Computed values

alpha-Zr in P63/mmc by OFR2 → C33 174 GPa, C44 35.2 GPa, C66 42.4 GPa; vs expt.: C33 = 171.6 GPa (α, single crystal, 73 K), C44 = 32 GPa (hcp, single crystal, 298 K), C66 = 43.2 GPa (α, single crystal, 73 K)
cubic perovskite TaKO3 by revPBE+D3 → C33 430 GPa, C44 99.5 GPa, C66 99.5 GPa; vs expt.: C44 = 99 GPa (cubic perovskite, single crystal, Brillouin scattering)